DFT results

TiTa₃N₄ (P6̄m2)
functional: PBEsol
computed band gap: 0.00 eV

NdCrBeB₃ (Cmmm)
functional: HSE06
remark: 4f levels left out
computed band gap: 0.00 eV

stannite Cu₂HgSiTe₄
functional: HSEsol
computed band gap: 0.87 eV

K2SnSi3O9·H2O (P212121)
functional: HSE06
computed band gap: 6.04 eV

Tl₂PbZrSe₄ (I4̄2m)
functional: HSE06
computed band gap: 2.14 eV

ordered Ga₀.₂₅Al₀.₇₅N (P3m1)
functional: DD-RSH-CAM with spin-orbit coupling
computed band gap: 5.50 eV
experiment: Ga0.25Al0.75N (alloy, wurtzite, P63mc): band gap 5.25 eV (film, 300 K, deep-UV photoluminescence)

Zn4GeO6 (I-42d)
functional: DD-r²SCANH with spin-orbit coupling
computed band gap: 4.52 eV

La₂(SeO₃)₃ (P1̄)
functional: HSE06
computed band gap: 5.10 eV

GeS (Cmcm)
functional: r²SCAN+D4
computed band gap: 0.18 eV
experiment: GeS (Pnma): band gap 1.6 eV

Sc2Te3 (Fddd)
functional: HSE06
computed band gap: 0.69 eV

Y₂O₂Se (P3̄m1)
functional: r²SCAN+rVV10
computed band gap: 2.53 eV

Mg4HgS5 (R3m)
functional: DD-r²SCANH with spin-orbit coupling
computed band gap: 2.99 eV

LaCu₂O₄ (Cmmm)
functional: r²SCAN
computed band gap: 0.00 eV

OsAs₄ (P2₁/c)
functional: r²SCAN+rVV10
computed band gap: 0.17 eV

MgBe₇Te₈ (P2₁3)
functional: HSE06
computed band gap: 2.76 eV

HgZn3Se2S2 (Fmm2)
functional: HSE06
computed band gap: 1.80 eV